Calculated properties

[HSE06] Al5AsSb4 (R3m), at 3 GPa: calculated band gap = 1.23 eV
[DD-r2SCANH] InAl3Sb4 (I-42m), -2% biaxial strain in the (100) plane: calculated band gap = 1.59 eV
[HSE06] FeGa2S4 (C2/m) (remark: doubtful: a missing or small moment may come from starting with too little spin, or none): calculated band gap = 2.32 eV
[r²SCAN] RbAg2AuS2 (C2/m), +1.6% biaxial strain in the (010) plane: calculated band gap = 1.99 eV
[HSE06] CdHfN2 (R-3m), -0.8% biaxial strain in the (0001) plane: calculated band gap = 2.88 eV
[mTASK] TiAuAl (F-43m), on the lattice of ZrAuAl: calculated band gap = 0.93 eV
[HSE06] MgSbO2F (P21/m): calculated band gap = 4.37 eV
[PBEsol+D3] KLaS2 (R-3m): calculated band gap = 2.42 eV [experimental value: KLaS2 (R-3m): band gap = 3.82 eV (doped, band edge in photoluminescence excitation)]
[HSE06+D3(BJ)] Sb2Se2BrCl (Cm): calculated band gap = 1.40 eV
[HISS] InGa3Al4N8 (R3m): calculated band gap = 3.39 eV
[HSE06] Cd3In2GaSb3S3 (Cm): calculated band gap = 0.45 eV
[HSE06] MgCd3Zn2Se6 (P3m1), +2.4% biaxial strain in the (11-20) plane, other dimensions held: calculated band gap = 1.61 eV
[WC] Sn2GeSi (R3m), -1.5% biaxial strain in the (0001) plane: calculated band gap = 0.00 eV
[r2SCAN-L] BaCu2GeS4 (P3_121), at 3 GPa: calculated band gap = 1.46 eV [experimental value: BaCu2GeS4 (P3121) at ambient pressure: band gap = 2.49 eV (UV-vis diffuse reflectance)]
[PBEsol] SrPd2In5 (Immm): calculated band gap = 0.00 eV
[WC] wurtzite MgSe (P63mc), +1.2% biaxial strain in the (10-10) plane: calculated band gap = 2.47 eV [experimental value: unstrained MgSe (zincblende, F-43m): band gap = 4.0 eV]